1. ordered Sr0.5Ca0.5La2CSn in I4/mmm: HISS DOS near E_F (about ±0.4 eV) 0.147 states/eV per atom, ω_max(Γ) of the simulation cell 443.5 cm^-1
2. B19 PtMo: rVV10 DOS near E_F (about ±0.2 eV) 0.780 states/eV per atom, average electron speed at the Fermi level 3.518 10⁵ m/s
3. AgInTe2 in I-42m: PET-MAD-S 1.6+D3(BJ) (machine-learned potential) modulus of rigidity (Hill average) 5.42 GPa, modulus of elasticity (Hill average) 14.93 GPa, elastic stiffness coefficient c11 37.79 GPa, elastic stiffness coefficient c12 28.92 GPa, elastic stiffness coefficient c13 11.82 GPa, elastic stiffness coefficient c33 20.71 GPa
4. RhCo2Fe in I-4m2, at 4 GPa: DFT (r2SCAN) DOS near E_F (about ±0.2 eV) 0.705 states/eV per atom, average electron speed at the Fermi level 3.929 10⁵ m/s, degree of spin polarisation around E_F -58.66 %, maximum atom-resolved spin moment 3.049 Bohr magnetons
5. tetradymite Bi2Te2S, +1.12% shear strain between [1-100] and [0001]: GW (G₀W₀@HSE06) calculated lowest direct bandgap 0.768 eV [lab value: unstrained Bi2Te2S (R-3m): band gap = 0.22 eV (polycrystal, from the Seebeck coefficient against temperature)]
6. InGaPSb in Pmm2, +3% biaxial strain in the (100) plane: WC calculated E_gap 0.0 eV
7. SnCaN2O8 in C2/m: hybrid DFT (HSE06) calculated lowest direct bandgap 4.722 eV
8. AgAuScY in F-43m: DFT (PBEsol) enthalpy of formation -0.6 eV/atom
9. ordered Ca0.25Sr0.75S in P4/mmm: GLLB-SC directional harmonic mean hole mass ⟨1/m_h*⟩⁻¹ 0.664 m_0
10. ordered SrAl0.5In1.5 in Cm: DFT (r2SCAN) enthalpy of formation -0.5 eV/atom
11. In3P2Sb in P-4m2: PET-MAD-S 1.6+D3(BJ) (machine-learned potential) compression modulus 59 GPa
12. ordered W0.75Mo0.25S0.75Se1.25 in P3m1, at 1.5 GPa: PET-MAD-S 1.6+D3(BJ) (machine-learned potential) (remark: without LO-TO splitting) ω_max(Γ) 418 cm^-1
13. In3PdIr2Mg3 in P-62m: SevenNet-l3i5 (machine-learned potential) elastic stiffness coefficient c44 28.22 GPa, ν_H 0.371, longitudinal wave speed c_L in a polycrystal 3.974 km s⁻¹, transverse acoustic velocity v_T in polycrystalline form 1.800 km s⁻¹, Debye temperature Θ_D from the average sound velocity 230.8 K
14. BaGeP2S8 in C2/m: TM calculated E_gap 0.0 eV
15. MoW2 in P4/mmm: MACE-MPA-0 (machine-learned potential) enthalpy of formation 0.0 eV/atom
16. ordered Sn0.75Ge0.25Se in Cm, at 1 GPa: hybrid DFT (HSE06) calculated E_gap 0.8 eV
17. RhVNb2 in Ama2: DFT (PBEsol) DOS near E_F (about ±0.2 eV) 0.839 states/eV per atom
18. Rh in P63/mmc, -2% biaxial strain in the (0001) plane: hybrid DFT (HSE06) DOS near E_F (about ±0.2 eV) 1.067 states/eV per atom
19. TaW2S4 in C2/m, on the lattice of VW2S4: WC DOS near E_F (about ±0.2 eV) 0.560 states/eV per atom
20. Ta2CB in P-3m1: SevenNet-l3i5 (machine-learned potential) volume per atom 12 Å^3/atom
21. CaMnCr4Se8 in F-43m, +1% uniaxial strain along [111], other dimensions held: DFT (PBEsol) (remark: without LO-TO splitting) ω_max(Γ) 284 cm^-1
22. L12 Pd3Cr: HSE03 (remark: doubtful) volume per atom 15 Å^3/atom
23. SrYPt2 in Amm2: r²SCAN+rVV10 (remark: doubtful: it includes the strain energy of another functional's geometry) enthalpy of formation -1.0 eV/atom
24. AlInO3 in R3c: DFT (r2SCAN) volume per atom 10 Å^3/atom